When RhPt2Sn4(10-11) surface (space group #166) (10.9 Å slab) is calculated with mBEEF (remark: doubtful: it includes the strain energy of another functional's geometry), the surface energy is 0.90 J/m².
When Ta3Mo(010) surface (space group #11) (4.6 Å slab) is calculated with DFT-r2SCAN, the work function is 4.63 eV.
We ran SevenNet-0 (machine-learned potential) on Na2Li3RuO4 (space group #5) and found that its transverse speed of sound in a polycrystal is 2.657 km/s and its elastic Debye temperature is 387.7 K.
We ran DFT-r2SCAN on the (11-20) surface of CaBi2O6 (space group P-31m) (11.1 Å film) and found that its electron affinity is 6.28 eV.
When BaSrRh6Zn4 (space group #191) is calculated with DFT-PBEsol, the formation energy is -0.28 eV per atom.
Experimentally, Cd0.5Zn0.5S0.5Se0.5 (wurtzite, P63mc) has a band gap of 2.45 eV (film, 300 K, optical transmission). We ran DFT-r2SCAN on B substituting for Zn (site 2 of 3) in CdZnSSe (space group Pmm2) (1 in 6) (remark: doubtful: the moment doesn't fit the electron count, so bands are partly filled on this k-mesh) and found that its computed widest gap near the Fermi level is 1.024 eV and its computed gap between filled and empty levels is 0.000 eV.
When Mn4Ni5PdCu2 (space group I4mm) is calculated with DFT-PBEsol, the formation energy is 0.01 eV per atom.
We ran DFT-r2SCAN on W3GaAl3Ge2 (space group #5) and found that its volume is 15.0 Å³ per atom.
We ran DFT (LDA) on IrCu3Al6(11-20) surface (space group #156) (4.1 Å slab) (remark: doubtful: it includes the strain energy of another functional's geometry) and found that its surface energy is 1.73 J/m².
We ran DFT-r2SCAN on the (010) surface of Ca2Ir2InSn3 (space group Cm) (8.7 Å film) and found that its density of states within about 0.2 eV of the Fermi level is 0.517 states/eV per atom.
We ran optB88-vdW on Sc3SnO(100) surface (space group #127) (6.2 Å slab) and found that its density of states within about 0.2 eV of the Fermi level is 0.983 states/eV per atom.
We ran rVV10 on Sr substituting for Mg in MgVI4 (space group R-3m) (1 in 4) and found that its substitution energy is -1.45 eV.
We ran DFT-r2SCAN on Ti6MoCu(100) surface (space group #139) (10.7 Å slab) and found that its density of states within about 0.2 eV of the Fermi level is 1.115 states/eV per atom.
When Ag substituting for Bi in Ga2SnBi2 (space group I4/mmm) (1 in 10) is calculated with PET-OMat-S (machine-learned potential), the substitution energy is 0.02 eV.
We ran DFT-PBEsol on Ba10Bi4O3 (space group #139) and found that its density of states within about 0.4 eV of the Fermi level is 0.465 states/eV per atom.
When a neutral O vacancy (3-fold site) in PdAgO3 (space group Cmmm) (30-atom cell, from the pure elements) is calculated with DFT-r2SCAN, the formation energy is 1.44 eV.